{"compound": "rhombohedral Zr₂IrNi₃", "space_group": "R3̄m", "method": "DFT (LDA)", "volume [Å³ per atom]": 13.9}
{"compound": "Ba2CuAu", "space_group": "P63/mmc", "system": "-0.75% uniaxial strain along [1-100]", "method": "CHGNet 0.3.0 (machine-learned potential)", "volume [Å³ per atom]": 38.3}
{"compound": "cubic MgIn₃", "space_group": "Pm3̄m", "method": "PBEsol+SOC", "volume [Å³ per atom]": 23.9}
{"compound": "HgZn7Se8", "space_group": "P3m1", "method": "DFT-r2SCAN", "volume [Å³ per atom]": 23.5}
{"compound": "half-Heusler TiPtGe", "space_group": "F4̄3m", "system": "+3% biaxial strain in the (110) plane", "method": "MACE-MPA-0 (machine-learned potential)", "volume [Å³ per atom]": 18.4}
{"compound": "Mg3ZnSi2O8", "space_group": "Cm", "system": "+3% uniaxial strain along [001]", "method": "DFT-PBEsol", "volume [Å³ per atom]": 8.9}
{"compound": "monoclinic Ba₂CdAl₂O₆", "space_group": "C2/m", "method": "DFT-HSE06", "volume [Å³ per atom]": 15.7}
{"compound": "monoclinic SrMoO₄", "space_group": "C2/c", "method": "DFT-PBEsol", "remark": "doubtful: it relaxed to a cell whose proportions differ from the given one's by over 8%", "volume [Å³ per atom]": 14.2, "experimental value": "SrMoO4 (I41/a): volume = 14.64 Å³/atom (298 K, diffraction)"}
{"compound": "monoclinic CaZrSn₂O₇", "space_group": "C2", "method": "DFT-PBEsol", "volume [Å³ per atom]": 15.2}
{"compound": "yavapaiite-type BaGeP₂O₈", "method": "DFT-PBEsol", "volume [Å³ per atom]": 13.0, "experimental value": "volume = 12.95 Å³/atom (293 K, diffraction)"}
{"compound": "trigonal SnSi₅", "space_group": "P3m1", "method": "MACE-MPA-0 (machine-learned potential)", "volume [Å³ per atom]": 22.8}
{"compound": "orthorhombic V₂MoO₈", "space_group": "Cmm2", "system": "-1% biaxial strain in the (001) plane", "method": "DFT-PBEsol", "volume [Å³ per atom]": 13.0, "experimental value": "unstrained V2MoO8 (Cmm2): volume = 13.18 Å³/atom (diffraction)"}
{"compound": "trigonal ZrTiSnS₆", "space_group": "P3m1", "method": "rVV10", "volume [Å³ per atom]": 22.1}
{"compound": "monoclinic Mg₂Zn₂S₂SeTe", "space_group": "Pm", "method": "vdW-DF3-opt1", "volume [Å³ per atom]": 24.0}
{"compound": "Ni2GaSb", "space_group": "P-6m2", "method": "DFT (LDA)", "volume [Å³ per atom]": 15.0}
{"compound": "monoclinic BaAuO₂", "space_group": "C2/m", "method": "rVV10", "volume [Å³ per atom]": 18.5}